First-principles data

| Crystal | Space group | System | Functional | Remark | Calculated electronic band gap [eV] | experimental value |
|---|---|---|---|---|---|---|
| LiO6Sc2Ta | R3, no. 146 | +1.5% biaxial strain in the (0001) plane | r2SCAN+D3(BJ) | - | 4.7 | - |
| Cr2WRh9 | P-3m1 | - | PBEsol+DMFT | - | 0.0 | - |
| GePb4Se3Te2 | R3m, no. 160 | on the lattice of Pb4SnSe3Te2 | r2SCAN | doubtful: the cells may differ in a second way, such as a distortion that only some of them made, so their differences needn't come from the stated change | 0.8 | - |
| AgW5 | Cmmm, no. 65 | -1% biaxial strain in the (001) plane | HSE06 | - | 0.0 | - |
| As2In6N3P | P31m, no. 157 | at 8 GPa | OFR2 | - | 0.0 | - |
| CeCoFeP2 | I-4m2, no. 119 | - | HSE06 | - | 0.0 | - |
| InTe | C2/m, no. 12 | - | evGW@r2SCAN | - | 1.1 | InTe (I4/mcm): band gap = 0.22 eV (polycrystal, optical absorption) |
| Cs2Ca2AsSb | P4mm | - | PBEsol | - | 1.6 | - |
| WO2 | Fm-3m | +1% biaxial strain in the (001) plane, other dimensions held | PBEsol | - | 0.0 | - |
| Al3InP2Sb2 | P-4m2, no. 115 | on the lattice of InGa3P2Sb2 | AM05 | - | 1.1 | - |
| Mo3W | P4/nmm, no. 129 | - | HSE06 | - | 0.0 | - |
| GeSn | P-3m1, no. 164 | -0.8% biaxial strain in the (0001) plane | HSE06 | - | 0.0 | - |
| BiLa2O2PPd2 | P4mm, no. 99 | at 10 GPa | HSE12s | - | 0.0 | - |
| Al4CdMgO8 | F-43m, no. 216 | - | DD-PBE0 | - | 6.8 | - |
| NNb3Pt | Pmmm, no. 47 | - | r2SCAN | - | 0.0 | - |
| HgMg3Se4 | Pm-3m, no. 221 | - | HSE06 | - | 0.0 | - |
| C5CuFeN6O | I4mm, no. 107 | +2.4% biaxial strain in the (001) plane | PBEsol+U | - | 2.5 | - |
| HgMg2Te5Zn2 | R3m, no. 160 | +6.75% shear strain between [0001] and [11-20] | LDA | - | 0.7 | - |
| BaCu2O3 | Cmmm, no. 65 | - | HSE06 | - | 0.0 | - |
| CdCuSe7Zn5 | R3m, no. 160 | - | HSE06 | - | 0.0 | - |
| PdRu2W | P4/mmm, no. 123 | - | LDA | - | 0.0 | - |
| AsCu3Te4 | I-42m, no. 121 | +2% uniaxial strain along [100] | HISS | - | 0.0 | - |
| NbPt2 | I4/mmm, no. 139 | - | PBEsol+DMFT | - | 0.0 | - |
| BiHfIr | F-43m, no. 216 | on the lattice of HfCoBi | MS2 | - | 1.0 | - |
| BaSSeSn | Pmm2, no. 25 | - | B1WC | - | 1.0 | - |
| CaO4Ru | I4_1/a, no. 88 | +1% biaxial strain in the (001) plane, other dimensions held | HSE06 | - | 2.1 | - |
| C2Ge3Sn3 | Cm, no. 8 | - | HSE06 | - | 0.0 | - |
| S6SnTiZr | Cm, no. 8 | +1.6% biaxial strain in the (001) plane, other dimensions held | rVV10 | - | 0.5 | - |
| Mo3Nb4Ta2W3 | Cm, no. 8 | - | HSE06 | - | 0.0 | - |
| SSe3SnZr | P3m1, no. 156 | at 1 GPa | HSE06+D3 | - | 1.2 | - |
| As4GeMg2Si | I-4, no. 82 | - | GW (G₀W₀@HSE06) | - | 2.1 | - |
| Al4Ge3Li4Si | P-43m, no. 215 | - | PBE0 | - | 1.0 | - |